1. Cu<sub>3</sub>GaAl<sub>2</sub>Se<sub>6</sub> (C2, monoclinic), P at the Se position (P<sub>Se</sub>) (site 4 of 6), 1 out of 12: HSE06 hybrid DFT theoretical max. energy gap near E<sub>F</sub> 1.729 eV, theoretical occupied-unoccupied gap 0.000 eV
2. Ge2As2Te5 (P-3m1), Au substituting for Ge, 1 in 8: HSE06 hybrid DFT theoretical max. energy gap near E<sub>F</sub> 0.378 eV, theoretical occupied-unoccupied gap 0.000 eV
3. ordered Mg<sub>0.25</sub>Cd<sub>0.25</sub>Zn<sub>0.5</sub>Se (P3m1, trigonal), Bi at the Zn position (Bi<sub>Zn</sub>) (site 1 of 2), 1 out of 8: HSE06 hybrid DFT theoretical max. energy gap near E<sub>F</sub> 0.794 eV, theoretical occupied-unoccupied gap 0.199 eV, cell spin magnetic moment 1 μ_B, maximum local spin moment 0.330 μ_B
4. diamond-cubic Ge (Fd-3m): HSE06 hybrid DFT theoretical max. energy gap near E<sub>F</sub> 1.034 eV, theoretical occupied-unoccupied gap 1.034 eV
5. Na<sub>2</sub>ScAgCl<sub>6</sub> (R3, rhombohedral), neutral Cl self-interstitial (Cl<sub>i</sub>), 30 atoms per supercell: r2SCAN+D3(BJ)-ATM theoretical max. energy gap near E<sub>F</sub> 2.877 eV, theoretical occupied-unoccupied gap 0.195 eV
6. orthorhombic bismuth metasilicate (Cmc2<sub>1</sub>, orthorhombic), H at the O position (H<sub>O</sub>) (1-fold site), 1 out of 20: r2SCAN+D3(BJ)-ATM theoretical max. energy gap near E<sub>F</sub> 3.149 eV, theoretical occupied-unoccupied gap 0.000 eV
7. Mg<sub>5</sub>Ni<sub>3</sub>O<sub>8</sub> (R-3m, rhombohedral), neutral Ni-on-Mg antisite defect (Ni<sub>Mg</sub>) (site 1 of 3), 32 atoms per supercell: vdW-DF-C09 theoretical max. energy gap near E<sub>F</sub> 0.916 eV, theoretical occupied-unoccupied gap 0.916 eV
8. hexagonal gallium(II) telluride: M08-HX theoretical max. energy gap near E<sub>F</sub> 3.107 eV, theoretical occupied-unoccupied gap 3.107 eV; vs lab value: GaTe (P63/mmc): smallest direct gap = 1.45 eV (film, optical transmission)
9. Ga3Al3PAs5 (Pm), neutral Ga vacancy (next to 3 As and 1 P), 24-atom cell: HSE06 hybrid DFT (remark: doubtful: the moment doesn't fit the electron count, so bands are partly filled on this k-mesh) theoretical max. energy gap near E<sub>F</sub> 1.070 eV, theoretical occupied-unoccupied gap 0.000 eV, cell spin magnetic moment 1.5 μ_B, maximum local spin moment 0.319 μ_B
10. stannite Cu<sub>2</sub>HgGeS<sub>4</sub>, Te at the Ge position (Te<sub>Ge</sub>), 1 out of 4: mBEEF theoretical max. energy gap near E<sub>F</sub> 0.575 eV, theoretical occupied-unoccupied gap 0.575 eV; vs lab value: undoped Cu2HgGeS4 (high-temperature orthorhombic, Pmn21): band gap = 1.6 eV
11. In3AlO6 (P-6m2), neutral Al-on-In antisite (5-fold site), 30-atom cell: RS-DDH theoretical max. energy gap near E<sub>F</sub> 3.581 eV, theoretical occupied-unoccupied gap 3.581 eV
12. Ga<sub>2</sub>Al<sub>4</sub>AsSb<sub>5</sub> (Pmm2, orthorhombic), Ge at the Ga position (Ge<sub>Ga</sub>), 1 out of 8: HISS theoretical max. energy gap near E<sub>F</sub> 0.845 eV, cell spin magnetic moment 1 μ_B, maximum local spin moment 0.096 μ_B
13. YZnGeN<sub>3</sub> (Cc, monoclinic), In at the Ge position (In<sub>Ge</sub>), 1 out of 6: DFT (PBEsol) theoretical max. energy gap near E<sub>F</sub> 1.915 eV, theoretical occupied-unoccupied gap 0.000 eV
14. HfAt<sub>4</sub> (P-1, triclinic), neutral missing Hf atom (V<sub>Hf</sub>), 30 atoms per supercell: HSE06+D3(BJ) theoretical max. energy gap near E<sub>F</sub> 1.370 eV, theoretical occupied-unoccupied gap 1.370 eV
15. ordered AlP<sub>0.25</sub>As<sub>0.75</sub> (I-42m, tetragonal): HSE06 hybrid DFT theoretical max. energy gap near E<sub>F</sub> 2.014 eV, theoretical occupied-unoccupied gap 2.014 eV
16. K3PdH5 (P4/mbm), Sr substituting for K (10-fold site), 1 in 12: DFT (PBEsol) (remark: doubtful: the moment doesn't fit the electron count, so bands are partly filled on this k-mesh) theoretical max. energy gap near E<sub>F</sub> 2.531 eV, theoretical occupied-unoccupied gap 0.000 eV
17. tungstic oxide (WO<sub>3</sub>) (P-42<sub>1</sub>m, tetragonal), Zn at the W position (Zn<sub>W</sub>), 1 out of 8: r2SCAN meta-GGA theoretical max. energy gap near E<sub>F</sub> 0.624 eV, theoretical occupied-unoccupied gap 0.000 eV; vs lab value: WO3 (P21/c): band gap = 2.7 eV (n-type)
18. β-gallia: r2SCAN meta-GGA theoretical max. energy gap near E<sub>F</sub> 3.023 eV, theoretical occupied-unoccupied gap 3.023 eV; vs lab value: band gap = 4.85 eV (300 K)
19. KBi<sub>2</sub>SbO<sub>6</sub> (R3, rhombohedral), P at the Sb position (P<sub>Sb</sub>), 1 out of 4: HISS (remark: doubtful: the cells may differ in a second way, such as a distortion that only some of them made, so their differences needn't come from the stated change) theoretical max. energy gap near E<sub>F</sub> 4.657 eV, theoretical occupied-unoccupied gap 4.657 eV
20. ordered Cd<sub>0.5</sub>Hg<sub>0.5</sub>Se<sub>0.25</sub>Te<sub>0.75</sub> (Pmm2, orthorhombic), neutral missing Te atom (V<sub>Te</sub>) (site 2 of 2), 32 atoms per supercell: HSE06 hybrid DFT theoretical max. energy gap near E<sub>F</sub> 1.266 eV, theoretical occupied-unoccupied gap 1.266 eV
21. ordered In<sub>0.25</sub>Ga<sub>0.75</sub>P<sub>0.5</sub>As<sub>0.5</sub> (R3m, rhombohedral), neutral As-on-P antisite defect (As<sub>P</sub>) (site 3 of 4), 48 atoms per supercell: HSE06 hybrid DFT theoretical max. energy gap near E<sub>F</sub> 1.052 eV, theoretical occupied-unoccupied gap 1.052 eV
22. CsMnBiCl<sub>6</sub> (P312, trigonal), neutral Cs self-interstitial (Cs<sub>i</sub>), 27 atoms per supercell: DSH theoretical max. energy gap near E<sub>F</sub> 3.256 eV, theoretical occupied-unoccupied gap 3.082 eV, cell spin magnetic moment 14 μ_B, maximum local spin moment 4.664 μ_B
23. fergusonite yttrium orthotantalate (C2/c, monoclinic), Ca at the Ta position (Ca<sub>Ta</sub>), 1 out of 4: mBJ theoretical max. energy gap near E<sub>F</sub> 2.142 eV, theoretical occupied-unoccupied gap 0.050 eV; vs lab value: undoped YTaO4 (C2/c): band gap = 5.0 eV (transmittance)
24. Cs<sub>2</sub>SrMnBr<sub>6</sub> (P-3m1, trigonal), neutral Br self-interstitial (Br<sub>i</sub>), 30 atoms per supercell: PBE0 theoretical max. energy gap near E<sub>F</sub> 2.422 eV, cell spin magnetic moment 14 μ_B, maximum local spin moment 4.559 μ_B